First-principles data

compound, space group, case, theory, remark, result, observed
MnAs2P2, C2/c, -, GGA-PBE, -, magnetic moment per atom 0.20 μB/atom, -
HfSe2, -, "sheet, -1% biaxial strain in its plane", BLYP, -, CBM depth below vacuum 5.15 eV, -
Hf3BC2, I4/mmm, at 16 GPa, GGA-PBE, -, average DOS within approximately ±0.2 eV of the Fermi level 0.257 states/eV per atom, -
ordered HfSe0.5Te1.5, P3m1, -, rVV10, -, compression modulus 33 GPa, -
tetragonal perovskite barium titanate, -, +0.75% biaxial strain in the (001) plane, rigid-ion Morse (force field), doubtful, softest optical mode frequency at q = 0 (negative if unstable) 189.4 cm^-1, -
Mg4PbSiO8, F-43m, -, PBE0, -, calculated VBM–CBM gap 4.14 eV, -
ordered Hf0.5Ti0.5N, P4/nmm, -, GGA-PBE, -, atomic volume 10.8 Å^3/atom, -
LiCuIBr, P3m1, -, PBE+U+SOC, -, compression modulus 24 GPa, -
ordered Na0.75Li0.25FeO2, P1, -, GGA-PBEsol, doubtful: it includes the strain energy of another functional's geometry, heat of formation -1.56 eV/atom, -
Al3PAs2, P3m1, +0.5% biaxial strain in the (0001) plane, GW (G0W0@PBEsol), -, calculated VBM–CBM gap 2.00 eV, -
cesium auride (CsAu), Pm-3m, -1.5% uniaxial strain along [111], HSE, -, calculated VBM–CBM gap 0.92 eV, unstrained CsAu (Pm-3m): optical gap = 2.6 eV (optical absorption)
LaLuAl2O6, R3, -0.5% biaxial strain in the (0001) plane, GGA-PBE, -, strain perpendicular to the (0001) plane 0.265 %, -